- HfTi4Mn in No. 12, -1.2% biaxial strain in the (001) plane: MACE-MPA-0 (machine-learned potential) (remark: without LO-TO splitting) top optical phonon 227 cm⁻¹
- Ga4Sb3P in P-43m, -1.5% uniaxial strain along [111]: r²SCAN lowest optical phonon at the zone centre (negative if imaginary) 63.25 cm⁻¹
- SnGe in No. 164, at 2 GPa: r2SCAN+SOC density of states within about 0.2 eV of the Fermi level 0.188 states/eV per atom, mean Fermi velocity 4.515 10⁵ m/s
- Ta4RuCo in I422: PET-OMat-S (machine-learned potential) (remark: without LO-TO splitting) top optical phonon 289 cm⁻¹
- In2N in R-3m, on the lattice of Sc2N: LDA (VWN) density of states within about 0.2 eV of the Fermi level 0.282 states/eV per atom
- carbon disulfide in No. 167, at 2 GPa: rVV10 theoretical smallest direct gap 2.344 eV
- Nb2Mo5W in I4/mmm: RPA@r2SCAN energy of mixing from NbW3 and NbMo3 in the P4/mmm structure -2.626 meV/atom
- CdZn4Se5 in No. 160, -2.25% biaxial strain in the (0001) plane: vdW-DF2 theoretical band gap 0.31 eV [measured: Cd0.2Zn0.8Se (alloy, zincblende, F-43m): band gap 2.37 eV (film, 300 K, spectroscopic ellipsometry)]
- Sr3Ca5As4 in C2, +1.12% shear strain between [010] and [001]: r²SCAN energy relative to the unstrained cell -0.045 meV/atom, shear stress 0.170 GPa
- AgBiF4 in P4/mmm: GGA-PBEsol elastic constant C33 104.0 GPa, elastic constant C44 15.28 GPa, Poisson's ratio (Hill average) 0.362, longitudinal speed of sound in a polycrystal 3.946 km/s, transverse speed of sound in a polycrystal 1.834 km/s, elastic Debye temperature 249.3 K
- MgCdZnO3 in P-3m1: r2SCAN+D4 (remark: without LO-TO splitting) top optical phonon 619 cm⁻¹
- ZnCdSSe in No. 8, -0.5% biaxial strain in the (001) plane: HISS theoretical band gap 2.55 eV [measured: Cd0.5Zn0.5S0.5Se0.5 (wurtzite, P63mc): band gap 2.43 eV (film, 300 K, optical transmission)]
- Hf2PtS6 in No. 164: MACE-MPA-0+D3(BJ) (machine-learned potential) (remark: without LO-TO splitting) top optical phonon 337 cm⁻¹
- hafnium titanate in No. 109, +3.6% uniaxial strain along [001]: PET-OMat-S+D3(BJ) (machine-learned potential) volume 11.7 Å³ per atom
- ZnInGaSe3Te in No. 1: PET-OMAD-S+D3(BJ) (machine-learned potential) shear modulus (Hill average) 21.76 GPa, Young's modulus (Hill average) 55.23 GPa, Poisson's ratio (Hill average) 0.269, longitudinal speed of sound in a polycrystal 3.471 km/s, transverse speed of sound in a polycrystal 1.952 km/s, elastic Debye temperature 219.6 K
- Zr4Fe2Pt2Bi3Sb in No. 5: GGA-PBEsol (remark: without LO-TO splitting) top optical phonon 245 cm⁻¹
- Ti3Pt4 in No. 139, -0.8% uniaxial strain along [100]: r²SCAN volume 15.9 Å³ per atom
- Cs3TaS2Se2 in Fmm2: HSE06 longest distance from S to its first shell of neighbours 2.252 Å
- CsRbNa2S2 in No. 99: LDA hole mass (harmonic mean over directions) 1.169 m_e
- CsNaSe in No. 187: vdW-DF3-opt1 elastic Debye temperature 164.9 K
- HfTaNbSi6 in P2: vdW-DF-cx density of states within about 0.2 eV of the Fermi level 0.225 states/eV per atom
- PdAuCu2 in R3m: BLYP density of states within about 0.2 eV of the Fermi level 0.400 states/eV per atom, mean Fermi velocity 7.602 10⁵ m/s
- Al4P3Sb in No. 160: HSE06 theoretical band gap 0.65 eV
- TaNbCo2Si2 in No. 115, +0.75% biaxial strain in the (001) plane: r²SCAN volume 14.7 Å³ per atom
- La2TlTe in No. 63: r2SCAN+D4 theoretical band gap 0.00 eV
- LiMgTlO3 in Imm2: DSH theoretical smallest direct gap 3.408 eV
- Na3Ba3P2Sb in No. 189: PET-OMat-S (machine-learned potential) volume 31.0 Å³ per atom
- ScTiCu4Al2 in No. 123: SOGGA11 density of states within about 0.2 eV of the Fermi level 0.326 states/eV per atom
- ZrAgSi in P-6m2: LDA energy of formation -0.44 eV per atom
- beta-magnesium silicide, -1% biaxial strain in the (111) plane: GGA-PBEsol volume 20.7 Å³ per atom [measured: unstrained Mg2Si (Fm-3m): volume 21.22 Å³/atom (diffraction)]
- Mg3CdSSeTe2 in Cm, at 2 GPa: HSEsol theoretical smallest direct gap 2.359 eV
- CsLiAu2F8 in No. 44: LDA theoretical smallest direct gap 1.975 eV